{"formula": "Sc2RuSn", "sg": "P4/mmm", "case": "(110) surface plane, 4.5 Å film", "xc": "SCAN+rVV10", "electronic density of states near the Fermi level (within about 0.2 eV) [states/eV per atom]": 0.677}
{"formula": "Co2Pd2Ni", "sg": "R3m", "xc": "HSE06", "remark": "doubtful: the run may have ended in a false, metastable or unconverged electronic or spin state", "electronic density of states near the Fermi level (within about 0.2 eV) [states/eV per atom]": 0.503, "spin polarisation in the vicinity of the Fermi level [%]": -49.58, "maximum spin magnetic moment on a single atom [μ_B]": 2.189}
{"formula": "BaSrCl4", "sg": "R-3m", "case": "I dopant on a Cl site (I_Cl) (10-fold site), 1 in 16", "xc": "HSE06", "theoretical largest energy gap near the Fermi level [eV]": 5.957, "theoretical E_LUMO − E_HOMO [eV]": 5.957}
{"formula": "La2PdAgGe2", "sg": "P-6m2", "case": "(11-20) surface plane, 8.8 Å film", "xc": "SevenNet-l3i5 (machine-learned potential)", "surface energy per unit area [J m⁻²]": 1.02}
{"formula": "FeCu8", "sg": "I4/mmm", "case": "(110) surface, 10.7 Å film", "xc": "r²SCAN", "remark": "not the ground state", "work function Φ [eV]": 4.52}
{"formula": "Pt3Pd5", "sg": "R-3m", "case": "Ni dopant on a Pd site (Ni_Pd) (site 3 of 3), 1 in 20", "xc": "MS0", "remark": "doubtful: it includes the strain energy of another functional's geometry", "energy of substitution [eV]": -0.62}
{"formula": "Sc5TiAs6", "sg": "C2/m", "case": "neutral Sc-site vacancy (V_Sc) (site 2 of 3), 36-atom cell", "xc": "r2SCAN+SOC", "electronic density of states near the Fermi level (within about 0.4 eV) [states/eV per atom]": 0.217}
{"formula": "Gd2AgZn", "sg": "P4/mmm", "case": "(110) surface plane, 7.6 Å film", "xc": "r²SCAN", "electronic density of states near the Fermi level (within about 0.2 eV) [states/eV per atom]": 0.979, "spin polarisation in the vicinity of the Fermi level [%]": 18.41, "maximum spin magnetic moment on a single atom [μ_B]": 7.059}
{"formula": "TiAu2", "sg": "I4/mmm", "case": "Lu dopant on an Au site (Lu_Au), 1 in 18", "xc": "AM05", "remark": "doubtful: it includes the strain energy of another functional's geometry", "energy of substitution [eV]": 1.62}
{"formula": "SrAgTeBr", "sg": "P4/nmm", "xc": "PET-OMAD-S (machine-learned potential)", "V/N [Å3/atom]": 26.9}
{"formula": "BaMg2AgGa", "sg": "I4mm", "case": "(100) surface plane, 9.3 Å film", "xc": "HSE06", "electronic density of states near the Fermi level (within about 0.2 eV) [states/eV per atom]": 0.610}
{"formula": "Mg12AuIn3", "sg": "P4/mmm", "case": "neutral Mg vacancy (site 5 of 5), 32-atom cell, from the pure elements", "xc": "optB88-vdW", "remark": "doubtful: it includes the strain energy of another functional's geometry", "formation energy [eV]": 0.51}
{"formula": "Ac3O4I", "sg": "P4/mmm", "case": "Te dopant on an I site (Te_I), 1 in 4", "xc": "PBEsol", "energy of substitution [eV]": 2.20}
{"formula": "Cs3KNa4Se2Te2", "sg": "I4mm", "xc": "PET-OMat-S (machine-learned potential)", "E_form [eV per atom]": -1.06}
{"formula": "Na3NbSe4", "sg": "I-43m", "xc": "TASK", "theoretical direct gap Eg,dir [eV]": 2.099}
{"formula": "wurtz-stannite MgCu2SiS4", "xc": "HSE06", "theoretical largest energy gap near the Fermi level [eV]": 3.057, "theoretical E_LUMO − E_HOMO [eV]": 3.057, "measured": "optical gap = 3.2 eV (at an unstated temperature, by diffuse reflectance)"}
{"formula": "Ti3Cu4Si2", "sg": "P-62m", "case": "neutral Ti-on-Cu antisite (Ti_Cu) (12-fold site), 27-atom cell", "xc": "LDA", "electronic density of states near the Fermi level (within about 0.4 eV) [states/eV per atom]": 0.636}
{"formula": "cubic BAs", "sg": "F-43m", "xc": "r²SCAN", "V/N [Å3/atom]": 13.7, "measured": "volume = 13.63 Å³/atom (diffraction)"}
{"formula": "Nb2VWC3", "sg": "R3m", "xc": "PBEsol", "frequency of the lowest Γ-point optical mode (negative values denote imaginary frequencies) [cm^-1]": 99.47}
{"formula": "WCo4Al", "sg": "P-3m1", "xc": "MACE-MPA-0 (machine-learned potential)", "GH [GPa]": 74.38, "polycrystalline Young's modulus (Hill) [GPa]": 198.4, "C11 [GPa]": 314.3, "C12 [GPa]": 148.3, "C13 [GPa]": 135.9, "C33 [GPa]": 322.0}
{"formula": "yttrium disilicide (YSi2)", "sg": "P6/mmm", "case": "Pd dopant on a Si site (Pd_Si), 1 in 16", "xc": "PET-OMAD-S (machine-learned potential)", "energy of substitution [eV]": -2.40}
{"formula": "pyrite-type PbO2", "sg": "Pa-3", "case": "(110) surface, 5.7 Å film", "xc": "HSE12s", "theoretical direct gap Eg,dir [eV]": 1.080}
{"formula": "Si10C9Br", "sg": "P3m1", "case": "middle pair", "xc": "HSE06", "theoretical largest energy gap near the Fermi level [eV]": 1.037, "theoretical E_LUMO − E_HOMO [eV]": 0.676}
{"formula": "TaVO5", "sg": "Pmc21", "case": "neutral Cu interstitial (Cu_i), 28-atom cell", "xc": "r2SCANh", "theoretical largest energy gap near the Fermi level [eV]": 0.746, "theoretical E_LUMO − E_HOMO [eV]": 0.244, "total spin magnetic moment of the cell [μ_B]": 1, "maximum spin magnetic moment on a single atom [μ_B]": 0.692}
{"formula": "Ba2LaAg5S6", "sg": "C2/m", "case": "Br dopant on a S site (Br_S) (next to 5 Ag), 1 in 12", "xc": "HSE06", "remark": "doubtful: it includes the strain energy of another functional's geometry", "energy of substitution [eV]": 0.97}
{"formula": "Na3H2I", "case": "slab model of the (100) surface, about 9 Å thick (on the ordered crystal's own axes), with Rb for the outermost Na", "xc": "r²SCAN", "theoretical energy gap [eV]": 3.32}
{"formula": "VPd6Cu5", "sg": "Cmmm", "case": "(010) surface plane, 11.7 Å film", "xc": "r2SCAN+SOC", "theoretical energy gap [eV]": 0.00}
{"formula": "CsRb2I3Br6", "sg": "C2/m", "xc": "HSE06", "electron effective mass [mₑ]": 0.78}
{"formula": "UBiTe", "sg": "P4/nmm", "case": "neutral Te-site vacancy (V_Te), 24-atom cell", "xc": "PBEsol", "avg. 1NN radial relaxation around the defect (+ outward, − inward) [angstrom]": 0.052, "largest displacement of a host atom [angstrom]": 0.066}
{"formula": "Fe4AlSi3", "sg": "P4/mmm", "case": "Sn dopant on an Al site (Sn_Al), 1 in 4", "xc": "LDA", "remark": "doubtful: it includes the strain energy of another functional's geometry", "energy of substitution [eV]": 3.04}
{"formula": "NaGaO2", "sg": "Pna21", "case": "(010) surface, 10.8 Å film", "xc": "r²SCAN", "theoretical direct gap Eg,dir [eV]": 2.968}
{"formula": "Na10AsPO8Te2", "sg": "P-4m2", "xc": "PBEsol", "remark": "doubtful", "mh* (harmonic average over directions) [mₑ]": 1.763}